- Ag$_5$In$_2$Sn$_2$ in P$\bar{3}$m1, at 0.5 GPa: r2SCAN meta-GGA calculated band gap 0.00 eV
- Br$_2$FLa in R3m, on the lattice of LaFI2: DD-RSH-CAM calculated band gap 6.93 eV
- Fe3Rh2PdNi6 in Pmm2: HSE12s (remark: doubtful: the cell isn't fully relaxed) calculated band gap 0.00 eV
- PS3F in Pc: rev-vdW-DF2 calculated band gap 1.91 eV
- Hg$_2$MgTe$_4$Zn in P$\bar{4}$m2, +1% uniaxial strain along [001], other dimensions held: DD-RSH-CAM calculated band gap 1.26 eV
- Ca$_5$Cd in C2/m: HSE06 hybrid DFT (remark: doubtful: it relaxed to a cell whose proportions differ from the given one's by over 8%) calculated band gap 0.00 eV
- Co4Mn3 in R-3m: r2SCAN meta-GGA calculated band gap 0.00 eV
- AlInGa2PSb3 in P1: r2SCAN meta-GGA calculated band gap 0.00 eV
- Al$_2$Fe$_2$Hf$_2$PdRh in P$\bar{4}$m2: HSE06 hybrid DFT calculated band gap 0.00 eV
- Au4CuAg4 in I-42m: HSEsol calculated band gap 0.00 eV
- Al$_3$As$_4$Ga$_2$P in Imm2, on the lattice of In2Al3PAs4: r2SCAN meta-GGA calculated band gap 1.28 eV
- MnNi$_2$ in P2$_1$/m, -3% uniaxial strain along [100]: r2SCAN meta-GGA calculated band gap 0.00 eV
- As$_2$Mg$_2$Zn in Ibam, +1.5% uniaxial strain along [001]: r2SCAN meta-GGA (remark: doubtful: the gap is so narrow that the bands may be crossed or inverted) calculated band gap 0.08 eV
- ScFe6Ge4 in R-3m, spins parallel: DFT (PBEsol) calculated band gap 0.00 eV
- Nb$_3$S$_6$Sn in P6$_3$22: vdW-DF-cx calculated band gap 0.00 eV
- POBr$_3$ (phosphorus oxybromide) in Aem2: LDA+U calculated band gap 2.87 eV
- CGa$_2$NY$_6$ in P4/mmm: OFR2 calculated band gap 0.00 eV
- La$_8$P$_4$SSe$_2$ in C2/m, -0.8% uniaxial strain along [010]: DFT (PBEsol) calculated band gap 0.00 eV
- KAlO$_2$ (potassium aluminate) in P6$_3$/mmc: mBJ calculated band gap 6.46 eV
- α-cristobalite germanium dioxide, -2.4% uniaxial strain along [110], other dimensions held: GW (G0W0 from PBEsol) calculated band gap 5.98 eV [experimental value: unstrained GeO2 (rutile, P42/mnm): band gap = 4.68 eV (10 K, optical absorption)]
- TiWAlC in P-6m2, +1% uniaxial strain along [1-100]: DFT (PBEsol) calculated band gap 0.00 eV
- Ca$_2$HgO$_3$ in Immm: M08-SO calculated band gap 4.04 eV
- C$_{22}$H$_{12}$N$_2$O$_2$S in P$\bar{1}$, at 4 GPa: DSH calculated band gap 1.82 eV
- C$_6$H$_6$BFO$_2$ in P2$_1$/c, +1% biaxial strain in the (010) plane: HSE06+D3 calculated band gap 4.93 eV